With r2SCAN+D3(BJ)-ATM, we obtain for rhombohedral AlInO6Sc2 (R3) an average electron effective mass of 0.51 mₑ.

With HSEsol, we obtain for tetragonal Ba2FeNbO6 (P4/mmm) (remark: not the ground state) a calculated band-gap energy of 0.00 eV.

With MACE-MPA-0+D3(BJ) (machine-learned potential), we obtain for β-INZr (-1% (0001) biaxial strain) an E_strain of 2.939 meV atom⁻¹ and an average of the two in-plane principal stresses (tension taken as positive) of -2.307 GPa.

With PBE, we obtain for rhombohedral Al3O6Y (R3) (at the lattice parameters of InAl3O6) a calculated band-gap energy of 5.35 eV.

With PBEsol, we obtain for L12 Pt3Ti a ΔEf of -0.88 eV/atom.

Calculations on cubic Mg3NiO4 (Pm-3m) with r²SCAN yield an average electron effective mass of 1.43 mₑ.

With PBEsol, we obtain for tetragonal BaBiIn (I4_1md) an average DOS within approximately ±0.2 eV of the Fermi level of 0.516 states/eV per atom.

Calculations on a 2D sheet of Hf2S3Se3Ti (under an in-plane biaxial strain of +2%) with PBE (remark: without LO-TO splitting) yield a top zone-centre optical mode of 302 cm⁻¹.

Calculations on monoclinic S2Zr (P2_1/c) with r²SCAN yield an atomic volume of 20.7 Å³/atom.

Calculations on monoclinic NiPdPt2Si4 (Pm) (-0.75% (001) biaxial strain) with PBEsol yield an a of 5.409 Å, a lattice parameter b of 3.484 Å, a lattice parameter c of 5.946 Å, a ρ_calc of 9.893 g/cm^3, a mean nearest-neighbour (NN) spacing of 2.372 Å and a shortest Pd–neighbor distance in the first coordination shell of 2.400 Å.

In the lab, unstrained AgI (P6mm) shows a volume of 34.45 Å³/atom (diffraction). With GFN1-xTB (tight binding), we obtain for NaCl-type AgI (-0.8% (001) biaxial strain) an atomic volume of 28.6 Å³/atom.

Calculations on Na4Ag4SeSTe2 (I4mm) with r²SCAN yield an a of 6.145 Å, a lattice parameter c of 14.69 Å, a ρ_calc of 5.326 g/cm^3, a mean nearest-neighbour (NN) spacing of 2.861 Å, a shortest Ag–neighbor distance in the first coordination shell of 2.725 Å and a longest Ag bond length in the first coordination shell of 3.161 Å.

Calculations on trigonal GaInSb2 (P3m1) with PBEsol yield a ΔEf of -0.06 eV/atom.

Calculations on monoclinic GeSnTe2 (Pm) with LDA yield a minimum optical phonon frequency ω_min at the Γ point (imaginary modes negative) of 44.26 cm⁻¹.

With optB88-vdW, we obtain for HfSeS (P-3m1) an atomic volume of 23.6 Å³/atom.

Calculations on monoclinic Au3Cu2Pd2Si3 (P2/m) with PET-OMat-S (machine-learned potential) yield a minimum optical phonon frequency ω_min at the Γ point (imaginary modes negative) of 43.07 cm⁻¹.